First-principles data

Crystal	Symmetry	System	experiment	Functional	Average volume per atom [Å³/atom]
L12 TiAl3	Pm-3m	-	-	HISS+SOC	15.3
TlAlPAs	R3m	-	-	SevenNet-l3i5 (machine-learned potential)	26.0
HfGeO4	Cmmm	+3% biaxial strain in the (001) plane	unstrained HfGeO4 (I41/a): volume 10.34 Å³/atom (diffraction)	MACE-MPA-0 (machine-learned potential)	11.7
Pb2ZrHfO6	R3m	-	-	DFT-PBEsol	14.4
S	C2/m	-	S (Fddd): volume 25.76 Å³/atom (298 K, diffraction)	PET-MAD-S 1.6+D3(BJ) (machine-learned potential)	24.1
delafossite PdCoO2	R-3m	under uniaxial strain of +0.75% in the [1-100] direction	-	DFT-r2SCAN	10.3
ordered Hg0.25Mg0.75Te	Amm2	-	-	TM	33.5
La2CoNiSe6	R-3	-	-	r2SCAN+rVV10	21.3
Al2NP	P3m1	at 1.5 gigapascals	-	DFT-r2SCAN	14.8
MgSiO3 post-perovskite	Cmcm	-	MgSiO3 (Pbca): volume 10.39 Å³/atom (diffraction)	r2SCAN+D4	8.1
Mg3Pd2Cu	P4/mmm	-	-	rSCAN	15.5
Cu2MgSiSeSTe2	Cm	-	-	rVV10+U	25.0
AlSiS	R-3m	-0.75% isotropic strain within the (0001) plane	-	DFT (LDA)	20.7
Ti3Ag4	I4/mmm	-	-	PET-OMat-S (machine-learned potential)	17.2
MgYInCu	F-43m	-	-	DFT (LDA)	19.6
InBiSe	P21/m	-	-	HSE06+D3(BJ)	30.5
SO2	Aea2	at 2 gigapascals	SO2 (Aea2) at ambient pressure: volume 18.45 Å³/atom (143 K, diffraction)	rev-vdW-DF2	15.7
YSc2Al2N5	I4/mmm	-	-	DFT-HSE06	11.1
RhAgCu2	Fm-3m	-	-	DFT-r2SCAN	13.5
Mg2Zn2S3Te	P3m1	-	-	DFT-r2SCAN	23.4
LiAgGa2Te4	I-4	under uniaxial strain of +2.4% in the [110] direction	-	DFT-r2SCAN	30.6
B2Si3GeP2	C2	-	-	WC	15.5
ordered HfSe1.75S0.25	Cm	-	-	DFT (LDA)	23.1
V2Pd	P4/nmm	at 4 GPa	-	DFT-PBEsol	13.3
HgTlGaSnBr4	Cm	-	-	DFT-r2SCAN	32.5
orthorhombic perovskite MgTiO3	-	-	MgTiO3 (R-3): volume 10.26 Å³/atom (diffraction)	PET-MAD-S 1.6 (machine-learned potential)	9.8
ZnSiSb2	I-42d	-	-	DFT (LDA)	26.4
TaMnIrAl	F-43m	-	-	optPBE-vdW	14.4
PdCd2Au	Fmmm	-	-	DFT-r2SCAN	17.8
IrS2	P42/mnm	-	IrS2 (Pnma): volume 16.54 Å³/atom (diffraction)	rev-vdW-DF2	17.6
Cs2MoBr6	Fm-3m	-	-	DFT-PBEsol	33.1
BeZn3Te4	I-42m	+1% isotropic strain within the (001) plane	-	WC	26.4